DFT-PBE run on Fe5ZnO8 (space group F-43m, #216), ε_[110] = -1.2%, uniaxial finished: mean atomic volume = 10.8 Å^3/atom
DFT-PBE run on O3-NaScO2, (0001)-plane biaxial strain: +3% finished: mean atomic volume = 12.6 Å^3/atom [measured: unstrained NaScO2 (R-3m): volume 11.77 Å³/atom (diffraction)]
MACE-MPA-0+D3(BJ) (machine-learned potential) run on ordered Mg0.875Zn0.125O (space group P2/m, #10), (010)-plane biaxial strain: -1.5% finished: mean atomic volume = 9.2 Å^3/atom
DFT (LDA) run on In5TlBi6 (space group P-4m2, #115) finished: mean atomic volume = 28.9 Å^3/atom